Simulation summary

HISS predicts that Cu2Sb-type MnAlGe (P4/nmm) (-0.75% biaxial strain in the (001) plane) has a theoretical VBM–CBM gap of 0.00 eV. Experimentally, unstrained MnAlGe (P4/nmm) has a band gap of 0 eV (metallic, no gap).
DFT-PBEsol gives Cd2 Cs2 Cu2 S1 Se3 (#8) an average electron effective mass of 0.28 m_0.
hybrid DFT (HSE06) predicts that Mn2CuAl5 (Amm2) (remark: doubtful: it includes the strain energy of another functional's geometry) has a formation energy of -0.03 eV/atom.
hybrid DFT (HSE06) gives an atomically thin sheet of magnesium chloride a lowest optical phonon frequency at Γ (imaginary shown as negative) of 154.9 cm⁻¹.
OFR2 predicts that scheelite-type yttrium orthovanadate ((100) in-plane biaxial strain of -1.2%) (remark: doubtful) has an average electron effective mass of 3.13 m_0.
DFT-PBEsol gives HfSnSi4CGe5 (R3) an optical reflectance for 589 nm light of 57.76 %, a real refractive index (589 nm) of 3.657, an extinction coefficient k at 589 nm of 3.597, a real refractive index (193 nm) of 0.878 and an extinction coefficient k at 193 nm of 2.452.
hybrid DFT (HSE06) gives Pt1 Se2 Te2 W1 (#164) a theoretical VBM–CBM gap of 0.00 eV.
DFT (r2SCAN) predicts that Cl5 Cs2 Tl1 (#107) (ε = +1.5% along [110], all other strain components zero) has a theoretical VBM–CBM gap of 2.65 eV.